DFT results

| Compound | Symmetry | Case | Functional | Remark | Result | expt. |
|---|---|---|---|---|---|---|
| 2H-WS2 | P63/mmc | sheet, 2 layers | PET-OMAD-S+D3(BJ) (machine-learned potential) | - | cleavage energy 0.95 J m-2 | - |
| VO2 | P-1 | (100) surface, 9.2 Å film | HSEsol | - | theoretical band-gap energy 1.49 eV | bulk VO2 (P-1): band gap 0.6 eV (infrared micro-reflectance and micro-ellipsometry) |
| Au3O6Tl | #12 | lead-for-gold substitution (PbAu) (site 2 of 2), 1 in 9 | BLYP | - | net spin magnetisation per cell 0.997 Bohr magnetons; highest spin moment of any atom 0.176 Bohr magnetons | - |
| ordered Mg0.2Hg0.4Zn0.4Te(100) surface | #44 | 4.4 Å film | r²SCAN | - | theoretical lowest direct bandgap 1.825 eV | - |
| ordered Hf0.5Zr0.25Ti0.25S2 | #1 | arsenic-for-sulfur substitution (AsS) (site 8 of 8), 1 in 16 | HSE06+D3(BJ) | - | theoretical largest gap near EF 0.650 eV; theoretical ε(lowest unoccupied) − ε(highest occupied) 0.000 eV | - |
| CaO2(010) surface | #33 | 5.4 Å film | PBEsol | - | E_vac − E_CBM 1.34 eV | - |
| CGa13N | #160 | - | PET-OMat-S (machine-learned potential) | - | volume 20.3 Å³/atom | - |
| Ba2HPPd(010) surface | #11 | 4.4 Å film | HSE06 | - | surface energy 0.49 J m-2 | - |
| FGaS | #58 | - | PBEsol+D3 | - | theoretical band-gap energy 3.14 eV | - |
| B4Ca2Ir5 | #69 | gold-for-iridium substitution (AuIr) (site 3 of 3), 1 in 15 | r²SCAN | - | cell length a 5.502 Å; b-axis lattice constant 9.880 Å; c-axis lattice parameter 11.29 Å; doped-site bond distance d_avg, averaged over the 4 nearest neighbours 2.262 Å; volumetric strain based on volume per atom 0.894 % | - |
| Cd2SnSiAs4 | I-42m | neutral Si vacancy, 32-atom cell | HSE12s | - | DOS near EF (about ±0.4 eV) 0.305 states/eV per atom | - |
| TiRhAs | F-43m | (110) surface, 10.3 Å film | N12-SX | - | IP 4.19 eV | - |
| C4Sc2Ta3 | #12 | neutral tantalum vacancy (VTa) (5-fold site), 27-atom cell, from the pure elements | HSE06 | doubtful: it includes the strain energy of another functional's geometry | ΔEf 6.03 eV | - |
| AlIr2Mg3Y3 | #157 | silver-for-iridium substitution (AgIr), 1 in 6 | r2SCAN+rVV10 | doubtful: it includes the strain energy of another functional's geometry | ΔE_sub 0.84 eV | - |
| AgPd5Si | #123 | platinum-for-palladium substitution (PtPd) (12-fold site), 1 in 20 | TM | doubtful: it includes the strain energy of another functional's geometry | ΔE_sub 0.20 eV | - |
| CoO3Te | #62 | - | MACE-MPA-0 (machine-learned potential) | not the ground state | volume 12.7 Å³/atom | - |